DFT results

ordered CsIn₀.₅Al₀.₅Br₂Cl (#139), (100)-oriented surface, t_film = 11.9 Å by HSE06@PBE (remark: doubtful: the cell's symmetry or starting geometry may have kept it from a lower structure) -> calculated E_g 2.3 eV
Ti₂TaMo₃ (#65), (010)-oriented surface, t_film = 9.2 Å by DFT (PBEsol) -> calculated E_g 0.0 eV
NiCu4, (001) film, about 11 Å thick ({311} on the underlying cubic axes), with Al for the outermost Cu by WC -> calculated E_g 0.0 eV
rock-salt yttrium monoselenide (#225), (001)-oriented surface, t_film = 14.2 Å by DFT (PBEsol) -> calculated E_g 0.0 eV; vs measured: bulk YSe (Fm-3m): band gap 0 eV (a metal, no gap)
ordered W₀.₅Mo₀.₅Se₀.₅Te₁.₅ (#11), 2D sheet, number of layers: 1 by HSE06@PBE -> calculated E_g 1.6 eV
CrAu₃ (#221) by DFT (LDA) -> calculated E_g 0.0 eV
MoNiAl₄ (#139) by DFT (PBEsol) -> calculated E_g 0.0 eV
t-hafnium oxide by DFT (PBE) -> calculated E_g 4.7 eV; vs measured: HfO2 (monoclinic, P21/c): band gap 5.7 eV
Ba₄Hf₂Zr₂S₁₁O (#139) by HSE06@PBE -> calculated E_g 1.6 eV
Sn3Ge (P3m1), (11-20) surface, 4.5 Å film, hydrogen-capped by DFT (LDA) -> calculated E_g 2.1 eV
4H-ZnS (P63mc), (11-20) surface, 5.7 Å film by DFT (LDA) -> calculated E_g 2.6 eV; vs measured: bulk ZnS (4H, P63mc): band gap 3.85 eV
silicon-I by GW (G0W0@PBE) -> calculated E_g 1.1 eV; vs measured: band gap 1.1 eV (diamond cubic)
ordered Ga₀.₈Al₀.₂Sb₀.₄As₀.₆ (#8) by DFT (r2SCAN) -> calculated E_g 0.7 eV
ordered PbZr₀.₅Ti₀.₅O₃ (#99) by HSE03 -> calculated E_g 3.4 eV
SnSiGeN₄ (#6) by hybrid DFT (HSE06) -> calculated E_g 3.2 eV
c-boron phosphide, (110)-oriented surface, t_film = 8.0 Å by WC -> calculated E_g 0.5 eV; vs measured: bulk BP (F-43m): band gap 2.0 eV (298 K)